Calculated properties

When Na5Fe4O9 (No. 164) is calculated with r2SCAN+U, the energy of formation is -1.70 eV per atom.
Experimentally, EuSe (Fm-3m) has a volume of 29.66 Å³/atom (diffraction). When rocksalt europium monoselenide is calculated with r²SCAN, the volume is 28.7 Å³ per atom.
We ran r²SCAN on SrRhIrO6 (No. 163) and found that its net moment is 0.00 μB per atom.
When Ca3HgTl (No. 140) is calculated with r²SCAN, the net moment is 0.05 μB per atom.
When HfZrS4 (No. 74) is calculated with r2SCAN+rVV10, the volume is 23.0 Å³ per atom.
When Pt5Sn (No. 164) is calculated with GGA-PBE, the net moment is 0.00 μB per atom.
Measurements on Ca2Ir2Si (C2/c) find a volume of 20.21 Å³/atom (diffraction). When Ca2Ir2Si (C2/c) is calculated with r²SCAN, the volume is 20.2 Å³ per atom.
We ran r2SCAN, on the structure from r2SCAN on AcBC2N2 (P-1) and found that its electronic permittivity in r2SCAN is 7.77.
We ran r²SCAN on Na2MgC4 (P-4m2) and found that its energy of formation is 0.19 eV per atom.
We ran HSE on NaZnAlAs2 (No. 119) and found that its theoretical band gap is 1.51 eV.
We ran r²SCAN on Sr12(O2)13 (No. 2) and found that its volume is 14.8 Å³ per atom.
When scandium(III) fluoride (No. 227) is calculated with GGA-PBE, the net moment is 0.00 μB per atom.
When Ag2CdO4(0 0 1) (No. 88) (against: water) is calculated with band alignment (HSE06, as a correction to r2SCAN), the margin for making hydrogen at pH 7 by HSE06 is -0.98 eV, the margin for making oxygen at pH 7 by HSE06 is 1.90 eV and the limiting margin for splitting neutral water by HSE06 is -0.98 eV.
In the lab, BaO (Fm-3m) shows a band gap of 4.2 eV (single crystal). We ran HSE on rock-salt BaO (Fm-3m) and found that its theoretical band gap is 3.30 eV.
We ran r2SCAN+U on 3R-AgNiO2 (R-3m) and found that its energy of formation is -0.76 eV per atom.
When Zr4H (Pm-3m) is calculated with r²SCAN, the volume is 18.9 Å³ per atom.
We ran r²SCAN on Ni4O5 (No. 87) and found that its volume is 9.5 Å³ per atom.
We ran r2SCAN+rVV10 on Mn2TlAsTe (Cmcm) and found that its volume is 25.5 Å³ per atom.
We ran HSE on Rb3Lu3Te2S4 (No. 164) and found that its theoretical band gap is 1.22 eV.
We ran GGA-PBE on Bi2OS2 (No. 129) and found that its density is 7.33 g/cm³, its energy above competing phases is -9 meV/atom and its cohesive energy is 3.52 eV/atom.
We ran r²SCAN on NaBa2IrO6 (No. 225) and found that its density is 6.86 g/cm³, its cohesive energy is 4.91 eV/atom and its states at Fermi level is 0.585 per eV per atom.
We ran an optimally tuned hybrid with spin-orbit coupling on LaTh2O4N (No. 160) and found that its theoretical band gap is 4.05 eV.
When LaNi4Si12 (Im-3) (no spin) is calculated with r²SCAN, the energy of formation is -0.20 eV per atom.
We ran r2SCAN+U on KNa3U4O12 (No. 204) and found that its density is 7.14 g/cm³ and its energy above competing phases is 1 meV/atom.